DFT results

Compound; Space group; System; Method; Remark; Magnetic moment [μB/atom]; observed
MnFeRhGe; F-43m; -0.8% biaxial strain in the (111) plane; PBEsol; -; 1.01; -
FePt; Amm2; -; PBEsol; -; 1.58; FePt (P4/mmm): net moment = 1.7 μB/atom
TaWMo2Co12; P-6m2; biaxially strained by +2% in the (0001) plane, cell otherwise fixed; PBEsol; -; 0.20; -
CrMnPt4Al2; P4/mmm; -; r2SCAN; not the ground state; 1.05; -